Computed values

Within rVV10, Ta₄AlC₃ MAX phase is found to have a volume of 13 Å³/atom. In experiments on Ta4AlC3 (P63/mmc), the volume is 12.64 Å³/atom (293 K, diffraction). C15 ScCo₂ was studied in r²SCAN+D3, where its volume equals 13 Å³/atom. Experiment gives it a volume of 13.63 Å³/atom (diffraction).